Simulation summary

MgB2O4 [C2/c] | r²SCAN | compression modulus: 166 GPa
U2NiGe2 [C2/m] | r²SCAN | compression modulus: 97 GPa
In3Al5O12 [Ia-3d] | r²SCAN | compression modulus: 184 GPa
Dy2FeCo3 [R-3m] | r²SCAN | compression modulus: 117 GPa
scheelite-type YAsO4 | r²SCAN | compression modulus: 159 GPa [experiment: bulk modulus = 149 GPa (powder, 295 K, synchrotron XRD in a diamond-anvil cell)]
double perovskite Ba2ScNbO6 [Fm-3m] | r²SCAN | compression modulus: 160 GPa
Ti4Fe [I4/m] | r²SCAN | compression modulus: 115 GPa
MnP-type ZrTe | r²SCAN+rVV10 | compression modulus: 95 GPa
n = 2 Ruddlesden–Popper Sr3Ti2O7 | r²SCAN+rVV10 | compression modulus: 159 GPa
Ti2Cu [I4/mmm] | r²SCAN | compression modulus: 134 GPa
UHf4N5 [R-3m] | r²SCAN | compression modulus: 255 GPa
stannite Cu2HgGeTe4 [I-42m] | r²SCAN+rVV10 | compression modulus: 55 GPa
Fe3Si [Pm-3m] | r²SCAN | compression modulus: 169 GPa
ScHf3 [P6_3/mmc] | r²SCAN | compression modulus: 95 GPa
BaBi2O6 [P-31m] | r²SCAN+rVV10 | compression modulus: 80 GPa
LaZnGa [P63/mmc] | r²SCAN | compression modulus: 66 GPa